At the DFT (r2SCAN) level, Cs2UO4 [I4/mmm] (remark: without LO-TO splitting) shows an ω_max(Γ) of 668 cm-1.

According to DFT (PBEsol), tetragonal SrTiO₃ [I4/mcm, #140] (ε_biax = -2% in the (001) plane) (remark: without LO-TO splitting) has an ω_max(Γ) of 840 cm-1. Measurements on unstrained SrTiO3 (cubic perovskite, Pm-3m) find a highest zone-centre phonon of 544 cm⁻¹ (single crystal, 300 K, infrared ellipsometry).

At the DFT (PBEsol) level, Sc2TaFe2 [Cmmm] (remark: without LO-TO splitting) shows an ω_max(Γ) of 266 cm-1.

According to hybrid DFT (HSE06), Ta₅WMn₄ [P4/mmm, #123] (remark: without LO-TO splitting) has an ω_max(Γ) of 334 cm-1.

At the DFT (r2SCAN) level, OsIn₂ [Fddd, #70] (remark: without LO-TO splitting) shows an ω_max(Γ) of 228 cm-1.

At the hybrid DFT (HSE06) level, Ru₄Ni₅ [I4/mmm, #139] (remark: without LO-TO splitting) shows an ω_max(Γ) of 275 cm-1.

According to PET-OMat-S (machine-learned potential), V₁₂Sn₂SiGe [Fm-3, #202] (remark: without LO-TO splitting) has an ω_max(Γ) of 338 cm-1.

At the PET-OMat-S (machine-learned potential) level, YIn₃C₃ [P6₃/mmc, #194] (remark: without LO-TO splitting) shows an ω_max(Γ) of 550 cm-1.

At the hybrid DFT (HSE06) level, Pt₇Pd₂ [P-62m, #189] (remark: without LO-TO splitting) shows an ω_max(Γ) of 190 cm-1.

At the DFT (PBEsol) level, Y₄Sc₃ [I4/mmm, #139] (remark: without LO-TO splitting) shows an ω_max(Γ) of 185 cm-1.

At the SOGGA level, Mg₂ZnAl [P4mm, #99] (remark: without LO-TO splitting) shows an ω_max(Γ) of 262 cm-1.

According to N12, BaWPO6 [P312] (remark: without LO-TO splitting) has an ω_max(Γ) of 801 cm-1.

According to MACE-MPA-0 (machine-learned potential), NiNb [Pm-3m] (remark: without LO-TO splitting) has an ω_max(Γ) of 127 cm-1.

According to MACE-MPA-0 (machine-learned potential), Ba₂TlNbO₆ [I4/m, #87] (remark: without LO-TO splitting) has an ω_max(Γ) of 689 cm-1.

At the DFT (PBEsol) level, Y₄CoCuPd [P2/m, #10] (remark: without LO-TO splitting) shows an ω_max(Γ) of 189 cm-1.

At the EAM (force field) level, FeCo₂Ni₉ [P4/mmm, #123] (remark: without LO-TO splitting) shows an ω_max(Γ) of 317 cm-1.